DFT results

formula & symmetry & case & theory & calculated lowest direct band-gap energy E$_{dir}$ [eV] & observed \\
\hline
PbZnSe$_2$ & No. 156 & - & DFT (PBEsol) & 1.321 & - \\
ferroelectric orthorhombic zirconia & - & under biaxial strain of +2% in the (100) plane & mBJ & 4.845 & unstrained ZrO2 (monoclinic, P21/c): smallest direct gap 5.3 eV (electron energy loss spectroscopy) \\
Ba$_2$AlNbO$_6$ (barium aluminum niobate) & No. 123 & - & GW (G0W0@PBE) & 2.312 & - \\
Pb$_2$HgS$_2$Se & No. 156 & - & PBE+U & 0.677 & - \\